Task: estimate the PBEsol result for cubic HfCo3 in Pm-3m, cubic.
Answer: ρ 11.98 g/cm³, mean nearest-neighbour distance 2.592 angstrom, lattice parameter a 3.665 angstrom and mean bond length between the Hf site and its 12 nearest neighbours 2.592 angstrom

Task: estimate the r2SCAN result for tetragonal IrCo8 in I4/mmm, tetragonal (at 16 GPa).
Answer: magnetic moment 1.73 μB/atom

Task: estimate the r2SCAN result for orthorhombic La2Al2Ge in Cmcm, orthorhombic.
Answer: mean atomic volume 25.8 Å^3/atom

Q: What does AM05 give for monoclinic Rh6SnPb in C2/m, monoclinic (Cmmm order)?
A: The D(E) averaged from about 0.4 eV below to about 0.4 eV above EF is 1.133 states/eV per atom.

Task: estimate the evGW0@r2SCAN result for orthorhombic K2S3 in Cmc21, orthorhombic (+2.4% uniaxial strain along [100], other dimensions held).
Answer: computed lowest direct band-gap energy E_dir 3.529 eV

Task: estimate the mBJ result for trigonal CdTiSeO6 in P-31c, trigonal.
Answer: hole effective mass (harmonic mean over directions) 1.826 m_e

Task: estimate the r2SCAN result for monoclinic Rb2PdPtO4 in C2, monoclinic (Amm2 order).
Answer: computed energy gap 0.00 eV

Task: estimate the PBEsol result for monoclinic C in C2/m, monoclinic (-0.5% uniaxial strain along [100]).
Answer: mean atomic volume 6.0 Å^3/atom
When unstrained C (Fd-3m) is measured, the volume is 5.67 Å³/atom (293 K, diffraction).

Task: estimate the r2SCAN result for tetragonal V4Mo3Fe in P4/mmm, tetragonal (remark: doubtful).
Answer: reflectivity at 589 nm 59.38 %, n at 589 nm 3.628, absorption index k at 589 nm 3.783, n at 193 nm 0.843 and absorption index k at 193 nm 2.763

Task: estimate the PBEsol result for orthorhombic Y4SiPTeSe in Imma, orthorhombic (C2/m order with 50% unlike pairs).
Answer: D(E) averaged from about 0.4 eV below to about 0.4 eV above EF 0.281 states/eV per atom and ΔE vs. P2/m order 1.600 meV/atom

Task: estimate the PET-OMAD-S (machine-learned potential) result for HfTaAg in P4/nmm.
Answer: formation energy per atom -0.08 eV/atom

Task: estimate the rev-vdW-DF2 result for W2NbS2Se2Te2 in P3m1.
Answer: formation energy per atom -0.56 eV/atom